Calculated properties

xenotime-type LuPO₄ by hybrid DFT (HSE06) => calculated minimum direct band gap 8.03 eV, bandgap calculated with spin–orbit coupling (SOC) 8.03 eV; vs experiment: optical gap 8.6 eV (host exciton creation energy), band gap 8.3 eV
Ga2 Mo1 O6 in P4₂/mnm, no. 136 by r2SCANh => calculated minimum direct band gap 1.85 eV, bandgap calculated with spin–orbit coupling (SOC) 1.85 eV, theoretical density 5.99 g/cm^3, formation energy ΔE_cp relative to the most competing phases 79 meV/atom
K4CdV5O15Cl in P4 by hybrid DFT (HSE06) => calculated minimum direct band gap 3.57 eV, bandgap calculated with spin–orbit coupling (SOC) 3.52 eV
Ga1 In1 N2 in Pna2₁, no. 33 by hybrid DFT (HSE06) => calculated minimum direct band gap 1.76 eV, bandgap calculated with spin–orbit coupling (SOC) 1.76 eV; vs experiment: In0.5Ga0.5N (alloy, wurtzite, P63mc): band gap 1.75 eV (film, 295 K, optical absorption)
Cs2 F6 Hf1 in P-3m1, no. 164 by hybrid DFT (HSE06) => calculated minimum direct band gap 9.38 eV, bandgap calculated with spin–orbit coupling (SOC) 9.36 eV, theoretical density 5.03 g/cm^3, formation energy ΔE_cp relative to the most competing phases -44 meV/atom
Cd1 Ge1 Te4 Tl2 in I-42m, no. 121 by hybrid DFT (HSE06) => calculated minimum direct band gap 0.76 eV
Cl1 O3 Se1 Tb1 in Pnma, no. 62 by hybrid DFT (HSE06) (remark: 4f levels left out) => calculated minimum direct band gap 6.05 eV
hemimorphite (Zn₄Si₂O₇(OH)₂·H₂O) by hybrid DFT (HSE06) => calculated minimum direct band gap 5.47 eV